1. Hf3AsN3 [P-31m, trigonal]: r2SCAN calculated band gap 0.0 eV
2. HfSiSe [P4/nmm]: r²SCAN+rVV10 cell volume per atom 18 Å³/atom; vs measured: volume = 18.27 Å³/atom (diffraction)